Computed values

Within r²SCAN, the (10-14) surface of SrGaSn (P63/mmc) is found to have a surface energy of 0.57 J/m2.
Within r²SCAN, high carnegieite (AlNaO4Si) is found to have a formation energy of -2.96 eV/atom. As measured, AlNaO4Si (phase not stated) has a formation enthalpy of -2092.8 kJ/mol (298 K).
Within r2SCAN+rVV10, CuLa3Pt2 (Cmcm) is found to have a surface energy of the lowest termination of the easiest face of 0.90 J/m² and a work function of the lowest termination of the easiest face of 2.67 eV.
Within r²SCAN, the Ru5W(11-21) surface (P-62m) is found to have a surface energy of 3.14 J/m2.
Within HSE, rock salt MgTe is found to have a calculated band gap of 1.08 eV. When MgTe (phase not stated) is measured, the band gap is 3.5 eV (approximate value).
Within r2SCAN, at 300 K with vibrations, Hf2N3Y (P-3m1) is found to have a volume at 300 K with vibrations by r2SCAN of 12.54 Å³ per atom.
Within r²SCAN, Al3Fe4 (P1) is found to have a mean energy of a set of vacancies of 0.90 eV.
Within r²SCAN, Fe6Ge5Li (R-3m) is found to have a volume of 13.4 Å³/atom. When Fe6Ge5Li (R-3m) is measured, the volume is 13.38 Å³/atom (diffraction).
Hf3OZn (Cmcm) was studied in r²SCAN, where its calculated band gap equals 0.00 eV.
AlCu2InS2Se2 (P1) was studied in HSE, where its calculated band gap equals 1.77 eV.
the Ag16Al15BS24Se8(112) surface (P1) was studied in r²SCAN, where its surface energy equals 0.50 J/m2.
MnFeSiO4 (Pnma) was studied in r2SCAN+U, where its volume equals 11.4 Å³/atom.
Within r²SCAN, ordered Cd0.2Zn0.8O (Cmc21) is found to have a density of 6.00 g/cm³, an energy above competing phases of 20 meV/atom and a cohesive energy of 3.66 eV/atom.
Within r2SCAN+rVV10, the tetragonal Cl5CsPb2(114) surface is found to have a surface energy of 0.31 J/m2.
Within r2SCAN+rVV10, ordered Ga0.5Al0.5N (I-42d) is found to have a density of 4.78 g/cm³, an energy above competing phases of 14 meV/atom and a cohesive energy of 5.27 eV/atom.
the ordered Ta0.5Nb0.5O2(110) surface (I41) was studied in r²SCAN, where its surface energy equals 1.45 J/m2.